First-principles data

crystal & space group & experiment & method & remark & calculated VBM–CBM gap [eV] \\
\hline
Ca3In2P4 & Pnnm & - & DFT-HSE06 & - & 1.48 \\
Sr$_{8}$ON$_{4}$ & F-43m, no. 216 & - & DFT-HSE06 & - & 0.85 \\
ordered Ga$_{0.5}$Al$_{1.5}$O$_{3}$ & Ia-3, no. 206 & Ga0.5Al1.5O3 (alloy, R-3c): band gap = 7.88 eV (film, XPS energy-loss onset) & DFT-HSE06 & - & 6.19 \\
Li$_{3}$Al$_{2}$SbTe$_{2}$Br$_{2}$ & I-4m2, no. 119 & - & DD-RSH-CAM with spin-orbit coupling & - & 2.60 \\
CsIn$_{4}$As$_{3}$Se$_{2}$ & P4$_{2}$/mmc, no. 131 & - & G0W0 with spin-orbit coupling & - & 1.03 \\
PdOsSbTe$_{3}$ & P2$_{1}$, no. 4 & - & DFT-r2SCAN & - & 0.00 \\
AlTi$_{6}$O$_{3}$ & P-3m1, no. 164 & - & DFT-r2SCAN & - & 0.00 \\
Tl6HgTcP8O16F16 & C2/m & - & DFT-HSE06 & - & 3.11 \\
MgCd2O3 & P-3m1 & - & DFT-r2SCAN & - & 0.88 \\
Al$_{4}$Si$_{13}$C$_{15}$PN$_{3}$ & P3, no. 143 & - & DFT-r2SCAN & - & 2.10 \\
chalcopyrite CuBSe$_{2}$ & - & - & an optimally tuned hybrid with spin-orbit coupling & - & 2.52 \\
BaSr2As2S6 & Cc & - & optB86b-vdW & - & 2.18 \\
Na$_{2}$Mg$_{2}$NiGa$_{4}$Al$_{18}$Ti$_{2}$O$_{41}$ & C2/m, no. 12 & - & DFT-HSE06 & - & 3.97 \\
CuScS2 & P3m1 & band gap = 2.05 eV (powder, diffuse reflection spectroscopy) & DFT-HSE06 & - & 1.89 \\
Hf3N4 & C2/m & Hf3N4 (cubic (c-Hf3N4), I-43d): band gap = 1.8 eV & DFT-r2SCAN & - & 1.30 \\
SrYSc$_{4}$Ga$_{2}$Si$_{2}$S$_{2}$ & Cmcm, no. 63 & - & DFT-r2SCAN & - & 0.00 \\
La$_{2}$Sc$_{2}$O & P4/mmm, no. 123 & - & DFT-r2SCAN & - & 0.00 \\
Sc$_{23}$Ga$_{7}$Sn$_{2}$O$_{48}$ & P1, no. 1 & - & DFT-HSE06 & - & 2.94 \\
GaAl$_{2}$As$_{3}$ & P3m1, no. 156 & - & r2SCAN+rVV10 & - & 1.63 \\
Ru2VGa & Fm-3m & - & r2SCAN+rVV10 & - & 0.00 \\
RuAsSe & P2$_{1}$/c, no. 14 & - & DFT-HSE06 & - & 1.23 \\
BaGe$_{2}$Se$_{5}$ & Fd-3m, no. 227 & - & DFT-HSE06 & - & 2.36 \\
Ca2PbZrO6 & R-3 & - & DFT-HSE06 & - & 3.53 \\
Ca$_{3}$TeO$_{6}$ & R-3, no. 148 & - & DFT-HSE06 & - & 5.07 \\
LaBiAl$_{2}$O$_{6}$ & R3, no. 146 & - & G0W0 with spin-orbit coupling & - & 4.57 \\
ZnSc$_{3}$InGa$_{4}$TiO$_{15}$ & C2, no. 5 & - & DD-RSH-CAM with spin-orbit coupling & - & 5.35 \\
Bi$_{4}$Sc$_{4}$TiSn$_{3}$O$_{24}$ & Cmm2, no. 35 & - & DFT-HSE06 & - & 2.44 \\
LiGdAg8Cd2Ge4Te8Se8 & No. 5 & - & DFT-HSE06 & - & 1.01 \\
alpha-Ti$_{3}$AlC$_{2}$ & - & band gap = 0 eV (MAX phase, a metal, no gap) & DFT-r2SCAN & - & 0.00 \\
BeMoO4 & Pm-3n & - & DD-r2SCANH with spin-orbit coupling & - & 8.26 \\
PrNiSb & F-43m, no. 216 & - & DFT-HSE06 & 4f levels left out & 0.55 \\
Sr$_{8}$Ca$_{7}$AuO$_{16}$ & P-1, no. 2 & - & r2SCAN0 & - & 2.93 \\